Compound  Method  Atomic volume [Å^3/atom]  experiment
eta-Zr₄Pd₂O  DFT (PBEsol)  17  volume 17.24 Å³/atom (diffraction)